- CaBiSe2Br (C2/m, No. 12), (001) plane strained biaxially by -1.5%: GGA-PBEsol average volume per atom 29 Å³ per atom
- TiNbAlC (P-3m1), P-3m1 order with 17% unlike pairs: GGA-PBEsol average volume per atom 14 Å³ per atom
- WC-type ZrTe: rMS-RPBEl average volume per atom 24 Å³ per atom [expt.: volume = 23.63 Å³/atom (diffraction)]
- CaFeIrGe2 (I-4m2), +1.5% biaxial strain in the (100) plane: HSE06 magnetic moment 0.7 μB per atom